trigonal NaAlS2 (P-3m1)
functional: DFT (PBEsol)
E_form: -1.23 eV/atom

orthorhombic MgSiAsP (I2_12_12_1)
functional: r2SCAN meta-GGA
volumetric mass density: 2.977 g/cm3
average nearest-neighbor distance: 2.359 Å
lattice parameter a: 5.779 Å
cell parameter along the b axis: 5.854 Å
lattice parameter c: 10.44 Å
average of the 4 shortest interatomic distances from the Si site: 2.306 Å

monoclinic ZnCd2C3N6 (C2/m)
functional: DD-r²SCANH
calculated band gap Eg: 4.47 eV

Y3Sc2InN6 (C2/m)
functional: DFT (PBEsol)
remark: doubtful
me*: 0.30 m0

Na4AuIBrCl (P2/m), +1.6% uniaxial strain along [001], other dimensions held
functional: PBE0
calculated minimum direct band gap: 3.514 eV

K4Se3S (P3m1)
functional: HSE06 hybrid DFT
volumetric mass density: 2.610 g/cm3
average nearest-neighbor distance: 2.839 Å
lattice parameter a: 5.228 Å
lattice parameter c: 11.43 Å
average of the 6 shortest interatomic distances from the K site: 3.348 Å

AgGa2Al5 (Fmmm)
functional: LDA (VWN)
density of states N(E) averaged over approximately EF ± 0.2 eV: 0.329 states/eV per atom

trigonal ScIn2N3 (P-3m1), -1.5% isotropic strain within the (0001) plane
functional: PBE0
calculated band gap Eg: 2.98 eV

cubic TiFeIrGa (F-43m)
functional: DFT (PBEsol)
volume: 13.0 Å³ per atom

orthorhombic NiCu2Al3 (Cmmm), in the unit cell of PtCu2Al3
functional: DFT (PBEsol)
calculated band gap Eg: 0.00 eV

MgNbSb (P4/nmm)
functional: r2SCAN meta-GGA
density of states N(E) averaged over approximately EF ± 0.2 eV: 0.671 states/eV per atom
Drude plasma energy ħω_p averaged over directions: 1.678 eV
ωp (basal plane): 1.895 eV
ħω_p,c: 1.124 eV
mean ρ0 × λ over crystal directions: 33.85 10⁻¹⁶ Ω m²
ab-plane ρ × λ: 28.51 10⁻¹⁶ Ω m²

chalcopyrite BeSiN2, +2% isotropic strain within the (110) plane
functional: mBEEF
volume: 8.5 Å³ per atom
measured: unstrained BeSiN2 (Pna21): volume = 8.36 Å³/atom (diffraction)

CaCu2Si (P63/mmc)
functional: HSE06 hybrid DFT
calculated band gap Eg: 0.00 eV

C54 TiGe2 (Fddd), -1.5% uniaxial strain along [001]
functional: PET-OMAD-S (machine-learned potential)
lowest q = 0 optical phonon frequency ν_opt (minus sign if imaginary): 105.0 cm⁻¹

monoclinic Ba3Pb2SnS6 (C2)
functional: GAM
E_form: -1.13 eV/atom

trigonal MgCdSSe (P3m1), at p = 2 GPa
functional: DFT (PBEsol)
lowest q = 0 optical phonon frequency ν_opt (minus sign if imaginary): 24.79 cm⁻¹
ε∞ (isotropic average): 5.477
orientationally averaged refractive index in the long-wavelength limit: 2.340